formula & symmetry & system & theory & remark & calculated band gap [eV] & experiment \\
\hline
4H-SiC & P63mc & (10-10) surface, 8.0 Å film, hydrogen-capped & HSE06@PBE & - & 3.8 & bulk SiC (4H, P63mc): band gap 3.26 eV (300 K) \\
K5Sr2As3 & I4/mmm & - & PBEsol & - & 0.3 & - \\
ordered InSe$_{0.5}$S$_{0.5}$ & Cm & - & HSE06@PBE & - & 1.8 & - \\
SiGe & R-3m & (0001) surface, 19.2 Å film, hydrogen-capped & HSE06@PBE & - & 1.4 & Si0.5Ge0.5 (alloy, amorphous): optical gap 1.43 eV (film, hydrogenated a-Si,Ge:H, about 50 at.% Ge, magnetron sputtered, Tauc plot) \\
HfSn$_{2}$(0001) & P6$_{2}$22 & film thickness 10.1 Å & PBE & - & 0.0 & - \\
rock-salt NaH & - & - & MS2 & - & 4.3 & - \\
LiScS2 & P-6m2 & (11-20) surface, 4.3 Å film & r²SCAN & - & 2.4 & - \\
ordered PbS$_{0.5}$Se$_{0.5}$(100) & Pmn2$_{1}$ & film thickness 6.4 Å & HSE06 & - & 1.1 & bulk PbS0.5Se0.5 (alloy, Fm-3m): band gap 0.33 eV (300 K) \\
zinc-blende GaAs & F-43m & - & HSE06 & - & 1.6 & band gap 1.42 eV (300 K, bulk) \\
AlCu(110) & P4/mmm & film thickness 15.8 Å & PBEsol & - & 0.0 & bulk AlCu (body-centered orthorhombic): band gap 0 eV (metallic, no gap) \\
ordered Sn$_{0.75}$Ge$_{0.25}$Se & - & two-dimensional (2D) nanosheet & HSE06@PBE & - & 1.3 & - \\
AuHg$_{3}$SO & Pmm2 & - & rSCAN & - & 0.0 & - \\
ordered In$_{0.5}$Al$_{0.5}$As$_{0.5}$Sb$_{0.5}$(11-20) & R3m & film thickness 6.5 Å & HSEsol & - & 0.7 & - \\
Al$_{3}$AsSb$_{2}$ & Imm2 & - & PBEsol & - & 1.0 & - \\
In2O3 & Pbcn & (100) surface, 15.9 Å film & vdW-DF-C09 & - & 1.0 & In2O3 (Ia-3): optical gap 3.75 eV (direct, undoped) \\
chalcopyrite AgInSe$_{2}$ & - & - & PBE+D3 & doubtful: the gap is so narrow that the bands may be crossed or inverted & 0.1 & band gap 1.2 eV \\
WC-type NbN & - & - & HSE06 & - & 0.0 & NbN (δ, cubic, Fm-3m): band gap 0 eV (a metal, no gap) \\
TaSn$_{2}$S$_{3}$Se$_{3}$ & Cm & - & optB86b-vdW & - & 0.0 & - \\
ordered W$_{0.5}$Mo$_{0.5}$(010) & Cmmm & film thickness 4.5 Å & r²SCAN & - & 0.0 & - \\
SiGe$_{2}$N$_{4}$ & Imma & - & PBE & - & 2.4 & - \\
AlSb(110) & F-43m & film thickness 6.6 Å & HSE06@PBE & - & 0.6 & bulk AlSb (F-43m): band gap 1.62 eV (300 K) \\
ordered Cs$_{0.25}$Rb$_{0.75}$H & Pm-3m & - & PBE0 & - & 3.7 & - \\
ThOS & P4/nmm & (100) surface, 9.8 Å film & HSE06 & - & 2.9 & ThOS (P4/nmm): optical gap 2.22 eV (at an unstated temperature, by optical absorption, on a single crystal) \\
β-GaS & - & two-dimensional (2D) nanosheet, 4-layer stack & r2SCAN+D3(BJ) & - & 2.1 & GaS (hexagonal layered, P63/mmc): optical gap 3.02 eV (few layers, film, 2 layers, UV-visible absorption spectroscopy) \\